Calculated properties

r2SCAN+rVV10 run on KFeSe2 [C2/c] finished: bulk elastic modulus = 28 GPa
r²SCAN run on Cs2BiH [I4mm] finished: bulk elastic modulus = 8 GPa
r2SCAN+rVV10 run on YMgAsSe [Pmmn] finished: bulk elastic modulus = 73 GPa
r²SCAN run on intermetallic Co2Pt8Be7Ga3 [Pmmm] finished: bulk elastic modulus = 213 GPa
r²SCAN run on NbWS4 [P-6m2] finished: bulk elastic modulus = 43 GPa
r2SCAN+rVV10 run on zinc-blende BP [F-43m] finished: bulk elastic modulus = 171 GPa [expt.: bulk modulus = 173 GPa (zinc blende, elastic measurements)]
r²SCAN run on Mg2Fe2O5 (magnesium iron oxide) [P-3m1] finished: bulk elastic modulus = 96 GPa
r²SCAN run on MgSiO3 [Cc] finished: bulk elastic modulus = 62 GPa [expt.: MgSiO3 (bridgmanite, Pnma): bulk modulus = 253 GPa (X-ray diffraction)]
r²SCAN run on Fe3IrO6 [R-3] finished: bulk elastic modulus = 207 GPa
r²SCAN run on Ca2Sn [P4/nmm] finished: bulk elastic modulus = 32 GPa
r²SCAN run on CaFe8As24 (calcium iron arsenide) [Pm-3] finished: bulk elastic modulus = 107 GPa
r²SCAN run on NaLaV2O6 (sodium lanthanum vanadium oxide) [Fm-3m] finished: bulk elastic modulus = 209 GPa
r²SCAN run on V2CS2 [R-3m] finished: bulk elastic modulus = 57 GPa
r²SCAN run on intermetallic ScTiMn4 [R3m] finished: bulk elastic modulus = 56 GPa
r²SCAN run on ordered BeAs0.5P1.5 [Imm2] finished: bulk elastic modulus = 92 GPa
r2SCAN+D4 run on Bi2Sb2Se2S [R-3m] finished: bulk elastic modulus = 32 GPa
r2SCAN+U+rVV10 run on MoOBr2 [C2/m] finished: bulk elastic modulus = 38 GPa
GGA-PBEsol run on Ti5Co2NiC5 (titanium cobalt nickel carbide) [Pmma] finished: bulk elastic modulus = 235 GPa
r²SCAN run on Ca4Nd4Cu3Al2O16 [I4/mmm] finished: bulk elastic modulus = 149 GPa
r2SCAN+U run on MnTiO3 (manganese titanium oxide) [R3c] finished: bulk elastic modulus = 172 GPa [expt.: bulk modulus = 158 GPa (LiNbO3 type, MnTiO3 II)]
r²SCAN run on K3Sr5Nb4V4O24 [C2] finished: bulk elastic modulus = 162 GPa
r²SCAN run on YScF6 (yttrium scandium fluoride) [Fm-3m] finished: bulk elastic modulus = 87 GPa
r²SCAN run on VMo4N6 [P6322] finished: bulk elastic modulus = 271 GPa
r²SCAN run on intermetallic Sc2Mn3Ni [R-3m] finished: bulk elastic modulus = 76 GPa